Computed values

Q: What does r2SCANh give for BaZn(CO₃)₂ [No. 148]?
A: The volume is 12.3 Å³ per atom.

Task: estimate the PBE result for Li₂SnF₆ [No. 136].
Answer: volume 12.0 Å³ per atom

Task: estimate the r2SCAN result for LiGe [No. 141].
Answer: volume 15.6 Å³ per atom
Experimentally, LiGe (I41/a) has a volume of 17.23 Å³/atom (293 K, diffraction).

Task: estimate the PBE result for Li₂MnTeO₆ [No. 163].
Answer: volume 10.8 Å³ per atom

Task: estimate the PBE result for BaNd2ZnS5 [I4/mcm].
Answer: volume 23.8 Å³ per atom
Experiment gives it a volume of 23.24 Å³/atom (diffraction).

Task: estimate the r2SCAN result for RbCuO [No. 63].
Answer: volume 23.5 Å³ per atom
In the lab, RbCuO (I4/m) shows a volume of 22.12 Å³/atom (diffraction).

Q: What does PBEsol give for TbLuCF₂ [No. 156]?
A: The volume is 14.0 Å³ per atom.

Q: What does r2SCAN give for Ru₃As₂P₄ [No. 58]?
A: The volume is 15.3 Å³ per atom.

Q: What does r2SCAN+rVV10 give for Ca₄Sb₂O [No. 11]?
A: The volume is 27.9 Å³ per atom.
Experimentally, Ca4Sb2O (I4/mmm) has a volume of 25.53 Å³/atom (diffraction).

Q: What does HSE06 give for MgGa₂O(BO₃)₂ [No. 5]?
A: The volume is 12.4 Å³ per atom.

Task: estimate the PBE result for CaNi₄In [No. 216].
Answer: volume 14.7 Å³ per atom

Q: What does r2SCAN+rVV10 give for NiBi₂ [No. 225]?
A: The volume is 23.8 Å³ per atom.

Q: What does PBE give for Sc₂AuSi₂ [No. 139]?
A: The volume is 20.8 Å³ per atom.

Task: estimate the PBE result for Sr₂CoSbO₆ [No. 225] (spin-restricted).
Answer: volume 12.2 Å³ per atom

Q: What does r2SCAN give for Cs3Ag3P2 [R-3m]?
A: The volume is 31.8 Å³ per atom.

Task: estimate the PBE result for UIrSn₂ [No. 12].
Answer: volume 23.6 Å³ per atom

Task: estimate the r2SCAN+D4 result for Lu2Mo3O12 [Fmm2].
Answer: volume 15.6 Å³ per atom

Q: What does HSEsol give for Na4InBr5 [I4/m]?
A: The volume is 28.0 Å³ per atom.

Q: What does r2SCAN give for Pb₃WO₆ [No. 1]?
A: The volume is 16.3 Å³ per atom.

Task: estimate the r2SCAN result for LuIrZnSn [No. 216].
Answer: volume 18.1 Å³ per atom

Task: estimate the r2SCAN result for Y₂TcOs₃ [No. 194].
Answer: volume 18.0 Å³ per atom

Task: estimate the r2SCAN+rVV10 result for PbSnSeS [No. 26].
Answer: volume 26.5 Å³ per atom

Task: estimate the r2SCAN+U+rVV10 result for LiMn₂Cl₄ [No. 164].
Answer: volume 21.9 Å³ per atom

Task: estimate the r2SCAN+U result for Mn₃PtO₆ [No. 65].
Answer: volume 10.6 Å³ per atom

Task: estimate the r2SCAN result for Li3LuF6 [P-31c].
Answer: volume 10.6 Å³ per atom

Task: estimate the r2SCAN result for chalcopyrite CuInS₂.
Answer: volume 21.2 Å³ per atom
Experiment gives it a volume of 21.22 Å³/atom (diffraction).

Task: estimate the r2SCAN+rVV10 result for Li₂PtO₃ [No. 12].
Answer: volume 9.2 Å³ per atom

Task: estimate the r2SCAN+U+rVV10 result for CrTiCl₄ [No. 15].
Answer: volume 23.1 Å³ per atom

Task: estimate the r2SCAN+U+rVV10 result for CrVTeBr₃ [No. 6].
Answer: volume 25.3 Å³ per atom

Task: estimate the r2SCAN result for LaAuZnGe [Cmcm].
Answer: volume 21.9 Å³ per atom

Task: estimate the r2SCAN result for ScNiSi [No. 189].
Answer: volume 14.5 Å³ per atom
As measured, ScNiSi (Pnma) has a volume of 14.81 Å³/atom (diffraction).

Task: estimate the PBE result for ThCo₂Ge₂ [No. 139].
Answer: volume 16.9 Å³ per atom